DFT results

SevenNet-l3i5 (machine-learned potential) run on TiAlN2 in #115 (remark: without LO-TO splitting) finished: highest zone-center phonon = 619 cm-1
DFT-PBE run on ordered LiCl0.5Br0.5 in #166, applied [1-100]–[0001] shear of +2.25% (remark: without LO-TO splitting) finished: highest zone-center phonon = 369 cm-1
SevenNet-l3i5 (machine-learned potential) run on BiGaO3 in #12 (remark: without LO-TO splitting) finished: highest zone-center phonon = 579 cm-1
DFT-PBE run on cubic BSb (remark: without LO-TO splitting) finished: highest zone-center phonon = 586 cm-1
DFT-PBEsol run on Li2BiNbO6 in #148 (remark: without LO-TO splitting) finished: highest zone-center phonon = 752 cm-1
PET-MAD-S 1.6 (machine-learned potential) run on InAlSb2 in P-4m2 (remark: without LO-TO splitting) finished: highest zone-center phonon = 308 cm-1
PET-OMAD-S (machine-learned potential) run on NbSnC2 in #164 (remark: without LO-TO splitting) finished: highest zone-center phonon = 664 cm-1
EAM (force field) run on W6PtCo in #200 (remark: without LO-TO splitting) finished: highest zone-center phonon = 293 cm-1
DFT-PBE run on HfSeTe, isolated sheet, in-plane strain: +2.4%, biaxial (remark: without LO-TO splitting) finished: highest zone-center phonon = 194 cm-1
PET-OMat-S (machine-learned potential) run on PbSiCSn in #8 (remark: without LO-TO splitting) finished: highest zone-center phonon = 746 cm-1
MACE-MPA-0 (machine-learned potential) run on Sr2TiTaO6 in #87 (remark: without LO-TO splitting) finished: highest zone-center phonon = 725 cm-1
revPBE run on ε-TiH2 in #139, +1% biaxial (110) strain at constant perpendicular cell length (remark: without LO-TO splitting) finished: highest zone-center phonon = 1292 cm-1
PET-OMAD-S (machine-learned potential) run on Re2Ag in #69 (remark: without LO-TO splitting) finished: highest zone-center phonon = 206 cm-1
PET-MAD-S 1.6 (machine-learned potential) run on β-Si3N4 in P63/m, at 16 GPa (remark: without LO-TO splitting) finished: highest zone-center phonon = 1126 cm-1 [measured: Si3N4 (beta, P63/m) at ambient pressure: highest zone-centre phonon = 1045 cm⁻¹ (ceramic, 300 K, micro-Raman)]
DFT (r2SCAN) run on rock-salt CsCl in Fm-3m (remark: without LO-TO splitting) finished: highest zone-center phonon = 102 cm-1 [measured: CsCl (Pm-3m): highest zone-centre phonon = 101 cm⁻¹ (film, far-infrared transmission)]
GFN1-xTB (tight binding) run on ordered Ga0.75Al0.25As0.75Sb0.25 in #8 (remark: without LO-TO splitting) finished: highest zone-center phonon = 315 cm-1
DFT (LDA) run on Cd3SeTe2 in P3m1, -3.6% uniaxial strain along [0001] (remark: without LO-TO splitting) finished: highest zone-center phonon = 192 cm-1
PBE+D3(BJ) run on tetradymite-type Sb2SeTe2 in R-3m, -1.6% biaxial strain in the (0001) plane (remark: without LO-TO splitting) finished: highest zone-center phonon = 184 cm-1 [measured: unstrained Sb2SeTe2 (rhombohedral tetradymite-type, R-3m): highest zone-centre phonon = 168 cm⁻¹ (300 K, polarised micro-Raman)]
DFT (LDA) run on ordered Sc0.5Al0.5N in #156 (remark: without LO-TO splitting) finished: highest zone-center phonon = 672 cm-1
DFT-PBEsol run on hcp Au in #194 (remark: without LO-TO splitting) finished: highest zone-center phonon = 146 cm-1
vdW-DF run on CdTaO3 in Pm-3m (remark: without LO-TO splitting) finished: highest zone-center phonon = 509 cm-1
DFT-PBE run on Ti3Sn in #221, -0.75% strain applied along the [001] axis (remark: without LO-TO splitting) finished: highest zone-center phonon = 242 cm-1
DFT-PBE run on HfN in P63/mmc, at 10 GPa (remark: without LO-TO splitting) finished: highest zone-center phonon = 681 cm-1
DFT (LDA) run on zinc-blende SiGe in F-43m, +1% uniaxial strain along [111] (remark: without LO-TO splitting) finished: highest zone-center phonon = 415 cm-1 [measured: Si0.5Ge0.5 (diamond-type random alloy, Fd-3m): highest zone-centre phonon = 490 cm⁻¹ (film, 300 K, Raman scattering)]
GFN1-xTB (tight binding) run on NbWMo2Se8 in #156 (remark: without LO-TO splitting) finished: highest zone-center phonon = 300 cm-1
PET-MAD-S 1.6 (machine-learned potential) run on In2Ga2N3Sb in #6 (remark: without LO-TO splitting) finished: highest zone-center phonon = 661 cm-1
SevenNet-l3i5 (machine-learned potential) run on VAl2Ge in #123 (remark: without LO-TO splitting) finished: highest zone-center phonon = 305 cm-1
DFT (LDA) run on hexagonal Ag2O in P-3m1, +4.5% biaxial strain in the (0001) plane, other dimensions held (remark: without LO-TO splitting) finished: highest zone-center phonon = 280 cm-1 [measured: unstrained Ag2O (Pn-3m): highest zone-centre phonon = 540 cm⁻¹ (powder, 300 K, far-infrared absorption)]
SevenNet-0 (machine-learned potential) run on HfTaN2 in #187, P = 8 GPa (remark: without LO-TO splitting) finished: highest zone-center phonon = 670 cm-1
PET-MAD-S 1.6 (machine-learned potential) run on ordered Ta0.5Nb0.5Ru in #123 (remark: doubtful: it relaxed to a cell whose proportions differ from the given one's by over 8%; without LO-TO splitting) finished: highest zone-center phonon = 218 cm-1
SevenNet-0+D3(BJ) (machine-learned potential) run on ordered Mg0.5Zn0.5SiO3 in #146 (remark: without LO-TO splitting) finished: highest zone-center phonon = 790 cm-1
DFT-PBEsol run on hexagonal InN (remark: without LO-TO splitting) finished: highest zone-center phonon = 561 cm-1 [measured: InN (F-43m): highest zone-centre phonon = 457 cm⁻¹ (film, Raman scattering)]